Simulation summary

| Crystal | Symmetry | Case | Functional | Remark | Result | experiment |
|---|---|---|---|---|---|---|
| cubic CsN2V | Fd-3m | - | optB88-vdW | - | minimum optical phonon frequency ω_min at the Γ point (imaginary modes negative) 70.47 cm⁻¹ | - |
| rhombohedral AsCa2Rh3 | R-3m | - | SevenNet-l3i5 (machine-learned potential) | without LO-TO splitting | highest optical phonon frequency at Γ 228 cm⁻¹ | - |
| stannite Cu2GeSe4Zn | - | under uniaxial strain of -3.6% in the [100] direction, other dimensions fixed | PET-MAD-S 1.6 (machine-learned potential) | - | strain-induced change in total energy 7.694 meV atom⁻¹; uniaxial stress (+ tensile, − compressive) -3.174 GPa | - |
| cubic Co2GaHf | Fm-3m | - | RPA@PBEsol | doubtful: it includes the strain energy of another functional's geometry | formation energy per atom -0.4 eV atom⁻¹ | - |
| orthorhombic Al3As4Ga5Sb4 | Amm2 | - | DFT-r2SCAN | - | atomic volume 26 Å3/atom | - |
| rhombohedral Mg3Zr2 | R-3m | +3% (0001) biaxial strain | DFT-r2SCAN | - | lattice parameter along the a axis 3.323 angstrom; length of lattice vector c 38.43 angstrom; D_calc 3.461 g/cm3; mean nearest-neighbor separation 3.158 angstrom; distance from magnesium to the closest atom in its first coordination shell 3.210 angstrom; longest Mg bond length in the first coordination shell 3.323 angstrom | - |
| orthorhombic CSiSn | Imm2 | constrained to the GeSiC lattice | DFT-r2SCAN | - | electronic DOS in a window of about ±0.2 eV centered on the Fermi energy 0.141 states/eV per atom | - |
| monoclinic GeLu4O14Si3 | Pm | - | DFT-HSE06 | - | computed electronic band gap 6.3 eV | - |
| monoclinic O5Ta2 | C2/m | +2% biaxial (100) strain at constant perpendicular cell length | DFT-r2SCAN | - | minimum optical phonon frequency ω_min at the Γ point (imaginary modes negative) 126.4 cm⁻¹; average high-frequency dielectric constant 3.505; long-wavelength index of refraction (isotropic average) 1.872 | unstrained O5Ta2 (phase not stated): electronic permittivity 4.8, refractive index 2.28 (at 400 nm) |
| monoclinic Li2SSe3Tl2 | C2 | - | DFT-HSE06 | - | atomic volume 26 Å3/atom | - |
| tetragonal AsCa4P2Rb | P4/mmm | - | DFT-PBEsol | - | minimum optical phonon frequency ω_min at the Γ point (imaginary modes negative) -29.12 cm⁻¹ | - |
| rhombohedral Co3GeLa2 | R-3m | - | DFT-HSE06 | - | formation energy per atom 0.1 eV atom⁻¹ | - |
| rhombohedral N4Sn3 | R-3m | - | PET-OMAD-S (machine-learned potential) | without LO-TO splitting | highest optical phonon frequency at Γ 645 cm⁻¹ | - |
| tetragonal BaIr2P2 | I4/mmm | - | DFT-PBEsol | - | atomic volume 19 Å3/atom | volume 19.58 Å³/atom (diffraction) |
| Mg2C3 | C2/m | -1.5% biaxial strain in the (100) plane | DFT-PBEsol | without LO-TO splitting | highest optical phonon frequency at Γ 1721 cm⁻¹ | - |
| tetragonal AuNbTi | P4/nmm | under uniaxial strain of +1.6% in the [100] direction | MACE-MPA-0 (machine-learned potential) | - | minimum optical phonon frequency ω_min at the Γ point (imaginary modes negative) 76.11 cm⁻¹ | - |
| tetragonal CaGaGePt2 | I4mm | - | DFT-HSE06 | - | computed electronic band gap 0.0 eV | - |
| rhombohedral LiSe2Y | R3m | - | PET-OMat-S (machine-learned potential) | - | atomic volume 24 Å3/atom | - |
| tetragonal CaIr2NbTi | I-4m2 | - | vdW-DF-C09 | - | atomic volume 20 Å3/atom | - |
| Cs2HgTe | Fm-3m | - | DFT-r2SCAN | - | atomic volume 46 Å3/atom | - |
| HfRu2Si2 | I4/mmm | - | DFT-PBEsol | - | bulk modulus B 210 GPa | - |
| hexagonal Se2Te2TiW | P-6m2 | - | r2SCAN+rVV10 | - | computed electronic band gap 0.0 eV | - |
| Ag2TlBiCl6 | R3 | - | DFT-r2SCAN | - | formation energy per atom -1.0 eV atom⁻¹ | - |
| rhombohedral BiHf2NaO6 | R3 | under uniaxial strain of +2% in the [11-20] direction | DFT-r2SCAN | without LO-TO splitting | highest optical phonon frequency at Γ 793 cm⁻¹ | - |